First-principles data

Substitutional Ga on the Hg site in Hg<sub>2</sub>MgS<sub>3</sub> (Imm2, orthorhombic) (1 in 10) was studied in hybrid DFT (HSE06), where its calculated widest band gap in the vicinity of the Fermi level equals 1.512 eV and its calculated ε(lowest unoccupied) − ε(highest occupied) equals 0.000 eV.

Within hybrid DFT (HSE06), wurtz-stannite Cu<sub>2</sub>MgSiSe<sub>4</sub> is found to have a calculated widest band gap in the vicinity of the Fermi level of 2.114 eV and a calculated ε(lowest unoccupied) − ε(highest occupied) of 2.114 eV.

Within r2SCAN0, a neutral Si monovacancy (site 5 of 6) in GeSi<sub>5</sub> (C2, monoclinic) (48-atom cell) (remark: doubtful) is found to have a calculated widest band gap in the vicinity of the Fermi level of 1.272 eV and a calculated ε(lowest unoccupied) − ε(highest occupied) of 1.272 eV.

Within HISS, substitutional N on the P site (site 1 of 2) in V<sub>2</sub>SrP<sub>4</sub>O<sub>14</sub> (P-1, triclinic) (1 in 8) (remark: doubtful) is found to have a calculated widest band gap in the vicinity of the Fermi level of 2.848 eV.

AlIn<sub>2</sub>P<sub>3</sub> (C222, orthorhombic) was studied in DD-r2SCANH, where its calculated widest band gap in the vicinity of the Fermi level equals 2.459 eV and its calculated ε(lowest unoccupied) − ε(highest occupied) equals 2.459 eV.

Substitutional Ge on the Ga site in Ga<sub>2</sub>ZnSiAs<sub>4</sub> (I-42m, tetragonal) (1 in 10) was studied in SG4, where its calculated widest band gap in the vicinity of the Fermi level equals 0.562 eV and its calculated ε(lowest unoccupied) − ε(highest occupied) equals 0.000 eV.

Within r2SCAN+SOC, Te substituting for P in In2Al3PAs4 (P1) (1 in 4) is found to have a calculated widest band gap in the vicinity of the Fermi level of 1.398 eV and a calculated ε(lowest unoccupied) − ε(highest occupied) of 0.000 eV.

A neutral Ge antisite on the Te site in CdCu<sub>2</sub>GeS<sub>2</sub>Te<sub>2</sub> (Fmm2, orthorhombic) (32-atom cell) was studied in r2SCAN0, where its calculated widest band gap in the vicinity of the Fermi level equals 1.266 eV and its calculated ε(lowest unoccupied) − ε(highest occupied) equals 1.266 eV.

C substituting for N (site 1 of 3) in InGa3Al2N6 (C2) (1 in 18) was studied in DSH (remark: doubtful), where its calculated widest band gap in the vicinity of the Fermi level equals 2.042 eV.

As measured, undoped Mg2SiO4 (forsterite, olivine, Pnma) has a band gap of 8.8 eV (approximate). Within hybrid DFT (HSE06), substitutional Sr on the Mg site in γ-Mg<sub>2</sub>SiO<sub>4</sub> (1 in 8) is found to have a calculated widest band gap in the vicinity of the Fermi level of 5.768 eV and a calculated ε(lowest unoccupied) − ε(highest occupied) of 5.768 eV.

Measurements on undoped GaSe (R3m) find a band gap of 2.0 eV. Substitutional Si on the Se site (site 2 of 2) in gamma-GaSe (R3m, rhombohedral) (1 in 14) was studied in DSH (remark: doubtful), where its calculated widest band gap in the vicinity of the Fermi level equals 0.895 eV.

Substitutional S on the N site in Al<sub>3</sub>BNP<sub>3</sub> (Cm, monoclinic) (25% S) was studied in DFT-PBEsol, where its calculated widest band gap in the vicinity of the Fermi level equals 0.317 eV and its calculated ε(lowest unoccupied) − ε(highest occupied) equals 0.000 eV.